Simulation summary

When monoclinic ordered Ga1.5Al0.5O3 (Cm, #8) (+3% biaxial strain in the (001) plane) is calculated with GGA-PBE, the calculated bandgap energy is 2.3 eV. In experiments on Ga1.5Al0.5O3 (alloy, monoclinic beta, C2/m), the band gap is 5.15 eV (film, XPS energy loss onset).
We ran rVV10 on trigonal ScBP2 (P-3m1, #164) and found that its calculated bandgap energy is 0.0 eV.
When orthorhombic manganese nickel fluoride (MnNiF4) (Cmmm, #65) (-0.8% uniaxial strain along [100]) is calculated with PBE+U, the calculated bandgap energy is 3.3 eV.
We ran r²SCAN on hexagonal hafnium germanide (Hf5Ge3) (P63/mcm, #193) (-1.5% biaxial strain in the (10-10) plane) and found that its calculated bandgap energy is 0.0 eV. Measurements on unstrained Hf5Ge3 (P63/mcm) find a band gap of 0 eV (metallic, no gap).
When antifluorite K2PtBr6 (+2.4% shear strain between [110] and [001]) is calculated with r²SCAN, the calculated bandgap energy is 1.3 eV.
When rhombohedral Ga7N3As3P (R3m, #160) is calculated with GGA-PBE, the calculated bandgap energy is 0.0 eV.
When SnFeGe (Ima2) (no spin) is calculated with r²SCAN, the calculated bandgap energy is 0.0 eV.
We ran LDA (VWN) on tetragonal GeZnTe2 (I4/mcm, #140) (on the lattice of SnZnTe2) and found that its calculated bandgap energy is 0.0 eV.